{"compound": "YTaReZn", "space_group": "F-43m", "method": "GGA-PBEsol", "average volume per atom [Å3/atom]": 17.8}
{"compound": "WMoGeSi3", "space_group": "P4mm", "system": "+2.4% biaxial strain in the (001) plane", "method": "GGA-PBE", "average volume per atom [Å3/atom]": 14.6}
{"compound": "MnVNP", "space_group": "Cc", "system": "+0.8% biaxial strain in the (001) plane", "method": "GGA-PBEsol", "average volume per atom [Å3/atom]": 10.9}
{"compound": "LaPt2GeSn", "space_group": "Pmm2", "system": "-1.5% uniaxial strain along [001]", "method": "PET-OMat-S (machine-learned potential)", "average volume per atom [Å3/atom]": 21.6}
{"compound": "Ta2O5", "space_group": "Cm", "method": "MACE-MPA-0 (machine-learned potential)", "average volume per atom [Å3/atom]": 13.2, "measured": "Ta2O5 (Pmmm): volume 12.73 Å³/atom (diffraction)"}
{"compound": "VS2", "space_group": "P-3m1", "method": "rev-vdW-DF2", "average volume per atom [Å3/atom]": 16.7}
{"compound": "Mo2VReS8", "space_group": "Pmm2", "method": "PBE+D3(BJ)", "average volume per atom [Å3/atom]": 16.6}
{"compound": "FeI2", "space_group": "P-3m1", "method": "vdW-DF", "average volume per atom [Å3/atom]": 34.6}
{"compound": "Ag2PdSn", "space_group": "Pm", "system": "+0.8% uniaxial strain along [100]", "method": "MACE-MPA-0 (machine-learned potential)", "average volume per atom [Å3/atom]": 18.4}
{"compound": "PbCdSe2", "space_group": "P4/mmm", "method": "rVV10", "average volume per atom [Å3/atom]": 27.6}
{"compound": "RuCo2Si6", "space_group": "P-3m1", "system": "-3% uniaxial strain along [0001]", "method": "MACE-MPA-0 (machine-learned potential)", "average volume per atom [Å3/atom]": 13.6}
{"compound": "ZrTiSi2", "space_group": "Pmn21", "system": "-0.5% biaxial strain in the (001) plane", "method": "PET-OMat-S (machine-learned potential)", "average volume per atom [Å3/atom]": 16.3}